Computed values

InCu₆Pt (P6̄m2), at a pressure of 7.5 GPa by r²SCAN -> relative volume variation -4.211 %
InB₃NP₃ (Pm), at a pressure of 9 GPa by GFN1-xTB (tight binding) -> calculated energy gap 0.00 eV
Cu₂Ca₂PAs (P6̄m2) by rSCAN -> formation energy from the elements -0.95 eV/atom
Pd₃CuSr₂P₄ (P4̄m2), +1.5% equibiaxial strain in (001) by revTPSS (remark: doubtful) -> DOS within ~0.2 eV of EF 0.384 states/eV per atom
Hf2N (I41/amd) by r²SCAN -> cell volume per atom 15.4 A^3/atom
NbWMoSe6 (Cm), -3% biaxial strain in the (010) plane by rev-vdW-DF2 -> DOS within ~0.2 eV of EF 0.413 states/eV per atom
CdI2-type hafnium ditelluride, +0.8% axial strain in the [112̄0] direction by DFT-LDA -> cell volume per atom 28.0 A^3/atom
Sr2Cu2TiSe5 (C2/m) by PET-OMat-S (machine-learned potential) -> lowest q = 0 optical phonon frequency ν_opt (minus sign if imaginary) -74.29 1/cm
alpha-quartz SiO2 (P3221) by GGA-PBEsol -> E_onset (α = 10 μm⁻¹) 7.505 eV, 589 nm reflectivity 5.391 %, 589 nm refractive index 1.605, 589 nm extinction coefficient 0.000, 193 nm refractive index 1.812, 193 nm extinction coefficient 0.001 [lab value: refractive index 1.54 (quartz, natural)]
BS (boron monosulfide) (P6₃mc) by RPA@r2SCAN -> formation energy from the elements 0.41 eV/atom
Co₂MnCrZr₂ (Cmcm), -1.5% equibiaxial strain in (100) by PBEsol+DMFT -> largest local d moment surviving at long times in the paramagnet 0.966 μ_B, max. instantaneous d moment 2.208 μ_B, mass enhancement m*/m 1.596
TiCa₄SiO₈ (Cmmm) by mBEEF -> cell volume per atom 11.6 A^3/atom
C₄H₁₀Cl₂N₁₀Zn (C2/c), at a pressure of 4 GPa by rVV10 -> cell volume per atom 9.3 A^3/atom [lab value: C4H10Cl2N10Zn (C2/c) at ambient pressure: volume 11.06 Å³/atom (120 K, diffraction)]
TeAsI (C2/m) by DFT-LDA (remark: doubtful: it includes the strain energy of another functional's geometry) -> formation energy from the elements -0.27 eV/atom
Zn₂HgBa (R3m) by HSE (remark: without LO-TO splitting) -> maximum zone-center phonon frequency (no LO-TO splitting) 148 1/cm
PbZr (Cmcm) by r²SCAN -> formation energy from the elements -0.22 eV/atom